First-principles data

crystal  symmetry  system  method  remark  result  measured
Sn2CSi5  Cm  -  SevenNet-0 (machine-learned potential)  -  V/N 20.2 Å3/atom  -
ordered WS₀.₅Se₁.₅  P6̄m2  -  HSE06@PBE  -  theoretical widest DOS gap near the Fermi level EF 1.018 eV; theoretical energy of the lowest unoccupied state relative to the highest occupied state 1.018 eV  -
ordered Cs₀.₂₅Rb₀.₇₅Cl  Pm3̄m  -  HSE06 hybrid DFT  -  theoretical E_gap 6.01 eV  -
Sn3SSe5  P31m  sheet, 2 layers  r2SCAN+rVV10  -  theoretical E_gap 1.11 eV  bulk Sn3SSe5 (alloy, P-3m1): optical gap = 1.41 eV (300 K, piezoreflectance)
hexagonal La₂O₃  -  Zr-on-La substitution, sublattice concentration 1/12  DFT (PBE)  doubtful  substitution energy E_sub 2.16 eV  -
CaZnCu4O6  Pmm2  -  optB88-vdW  -  heat of formation -1.31 eV/atom  -
CaH₂O₂  P3̄m1  isolated sheet, 3-layer  r2SCAN+D3(BJ)  -  reciprocal of the direction-averaged inverse hole effective mass 1.276 m_e  -
Zr₄PtZn  C2/m  -  DFT-LDA  -  minimum nearest-neighbour distance 2.838 angstrom  -
Hf2GeN4  Imma  -  r2SCAN meta-GGA  -  V/N 12.2 Å3/atom  -
pyrite-type IrO₂(110) surface  -  t_film = 5.2 Å  DFT (PBE)  doubtful: the cells may differ in a second way, such as a distortion that only some of them made, so their differences needn't come from the stated change  DOS near EF (about ±0.2 eV) 0.412 states/eV per atom  -
ScZnAlO₄(112̄0) surface  R3m  t_film = 8.0 Å  r2SCAN meta-GGA  -  valence band maximum below the vacuum level 6.04 eV  -
ordered In₀.₅Al₀.₂₅Ga₀.₂₅Se  -  isolated sheet  r2SCAN meta-GGA  -  largest normal-mode wavenumber at the simulation cell's Brillouin-zone center 376.1 cm^-1; alloy formation energy referenced to the corresponding InGaSe₂ and InAlSe₂ sheets -3.349 meV/atom  -
ScAlO₃  R3c  neutral vacant Sc site, vs. pure elements, 40 atoms/cell  r2SCAN meta-GGA  -  E_form 13.66 eV  -
3C-SiC  F4̄3m  -  optB88-vdW  -  V/N 10.7 Å3/atom  volume = 10.35 Å³/atom (diffraction)
Mg2ZnO3  P-3m1  -  r2SCAN meta-GGA  -  lattice parameter a 2.992 angstrom; unit cell dimension c 7.306 angstrom  -
N-melilite La₂Si₃N₄O₃(100) surface  -  t_film = 11.7 Å  r2SCAN meta-GGA  -  valence band maximum below the vacuum level 4.15 eV  -
SnGeSe2  P21/m  sheet, 3 layers  rev-vdW-DF2  doubtful  valence band maximum below the vacuum level 4.47 eV  -
Sb₃As  R3m  -  PW91  -  V/N 29.0 Å3/atom  -
Mg₂Zn₃CdO₆  Cm  -  DFT (PBEsol)  -  heat of formation -1.80 eV/atom  -
MgCd3Zn4O8  P3m1  -  DFT (PBEsol)  -  theoretical widest DOS gap near the Fermi level EF 0.320 eV; theoretical energy of the lowest unoccupied state relative to the highest occupied state 0.320 eV  -
La  I4/mmm  Zr substituting for La, 1 in 36  DFT (PBE)  doubtful: it includes the strain energy of another functional's geometry  substitution energy E_sub 0.70 eV  -
Ni3InBi  P-6m2  neutral Ni-on-In antisite, 30-atom cell, from the pure elements  MACE-MPA-0 (machine-learned potential)  -  E_form 1.89 eV  -
Ga2AlAsSb2  Imm2  -  DFT (PBE)  without LO-TO splitting  highest optical phonon frequency at Γ 328 cm^-1  -
AgCu  P3m1  -  EAM (force field)  -  elastic constant C44 35.78 GPa; Voigt-Reuss-Hill Poisson ratio ν_VRH 0.351; longitudinal sound speed in the polycrystalline material 4.533 km/s; vt (polycrystal) 2.174 km/s; Debye temperature from elastic wave velocities 298.0 K  -